Calculated properties

Compound & Symmetry & System & Theory & Cell volume per atom [Å³/atom] & observed \\
\hline
intermetallic ZrPtSn & F-43m & +1.5% uniaxial strain parallel to [001] & DFT-PBEsol & 21.3 & - \\
intermetallic Nb4Pt & C2/m & - & SG4 & 16.8 & - \\
Ba2SeH2 & I4/mmm & -1% (100) biaxial strain & PET-OMat-S+D3(BJ) (machine-learned potential) & 23.5 & - \\
Ga2O3 (gallium oxide) & R-3 & pressurized to 6 GPa & DFT-PBEsol & 9.8 & Ga2O3 (C2/m) at ambient pressure: volume = 10.44 Å³/atom (273 K, diffraction) \\
Si2CGe & I-42d & -0.75% (001) biaxial strain & GFN1-xTB (tight binding) & 16.0 & - \\
intermetallic LaTi2Co2 & Fmmm & - & DFT-r2SCAN & 17.6 & - \\
In4NP3 & Cm & - & GFN1-xTB (tight binding) & 24.2 & - \\
NaAuBaTe2 & P2/c & - & optPBE-vdW & 36.5 & - \\
TiPt2Se5Te & Cm & at 6 GPa & rVV10 & 21.5 & - \\
tungsten molybdenum sulfide (W2MoS6) & Cm & +2.4% (001) biaxial strain & HSE06+D3(BJ) & 17.4 & - \\
intermetallic Ru3Al5 & Pmm2 & - & DFT (LDA) & 13.9 & - \\
WO3 (tungsten trioxide) & P-421m & -1.5% (001) biaxial strain & B3LYP & 14.1 & unstrained WO3 (P21/c): volume = 13.24 Å³/atom (diffraction) \\
intermetallic VCrIr3Mn3 & P-6m2 & -2% uniaxial strain parallel to [11-20] & DFT-r2SCAN & 12.3 & - \\
Zn2OS & I-42d & - & DFT-r2SCAN & 15.2 & - \\
potassium thallium oxide (KTlO) & R-3m & - & HSE06+D3 & 23.1 & KTlO (C2/m): volume = 23.41 Å³/atom (diffraction) \\
ZnInTlMgF6 & F-43m & - & vdW-DF2 & 14.9 & - \\